Simulation summary

* tetragonal AlTlSe2 (I-4m2): HSE06+D3 calculated least direct gap 2.45 eV, density 6.49 g/cm³
* rhombohedral Zn4KP3 (R-3m): hybrid DFT (HSE06) calculated least direct gap 1.42 eV
* Na2ZrO3 (C2/m): r2SCAN+rVV10 calculated least direct gap 5.04 eV
* rhombohedral LaNaO2 (R-3m): hybrid DFT (HSE06) calculated least direct gap 5.85 eV
* hexagonal YRbO2 (P6_3/mmc): hybrid DFT (HSE06) calculated least direct gap 5.43 eV
* orthorhombic Al3Be2As3I4 (C222_1): HSE06+D3 calculated least direct gap 2.55 eV, density 4.43 g/cm³, energy above competing phases 28 meV/atom
* trigonal ZrLi2N2 (P-3m1): DFT (r2SCAN) calculated least direct gap 2.81 eV
* RbLi2Bi (Pmmn): HSE06+D3 calculated least direct gap 0.98 eV, density 4.58 g/cm³, energy above competing phases 32 meV/atom
* rhombohedral ScK3Br6 (R-3): hybrid DFT (HSE06) calculated least direct gap 4.83 eV
* rhombohedral MgCsH3 (R-3m): hybrid DFT (HSE06) calculated least direct gap 4.26 eV
* tetragonal VTaO5 (P4/n): DFT (r2SCAN) calculated least direct gap 2.41 eV
* BaGa2SiTe6 (I222): hybrid DFT (HSE06) calculated least direct gap 0.97 eV
* BaAgSF (P4/nmm): hybrid DFT (HSE06) calculated least direct gap 2.52 eV
* tetragonal Zn3Tl2Se4 (P-4m2): hybrid DFT (HSE06) calculated least direct gap 1.65 eV
* tetragonal Ga2MgSe4 (I-4): HSE06+D3 calculated least direct gap 3.06 eV, density 4.70 g/cm³, energy above competing phases 9 meV/atom; vs experiment: band gap 2.96 eV (defect chalcopyrite-like, tetragonal, powder, 300 K, UV-Vis-NIR diffuse reflectance)
* orthorhombic Ca2PN3 (Cmce): DFT (r2SCAN) calculated least direct gap 3.12 eV
* trigonal ordered Ge0.25Si0.75O2 (P3_221): hybrid DFT (HSE06) calculated least direct gap 7.03 eV
* rhombohedral YNaS2 (R-3m): hybrid DFT (HSE06) calculated least direct gap 4.18 eV
* BaBe3O4 (P-62c): hybrid DFT (HSE06) calculated least direct gap 5.99 eV
* scheelite-type VYO4 (I4_1/a): hybrid DFT (HSE06) calculated least direct gap 4.40 eV; vs experiment: VYO4 (I41/amd): optical gap 3.78 eV (at an unstated temperature, by optical absorption, on a single crystal)
* Rb2ZrO3 (Cmcm): r2SCAN+rVV10 calculated least direct gap 4.30 eV
* monoclinic PbHF13As2 (P2_1/c): hybrid DFT (HSE06) calculated least direct gap 7.29 eV
* cubic InMgRbF6 (F-43m): hybrid DFT (HSE06) calculated least direct gap 7.62 eV
* cubic TaNa3Te4 (I-43m): r2SCAN+rVV10 calculated least direct gap 1.04 eV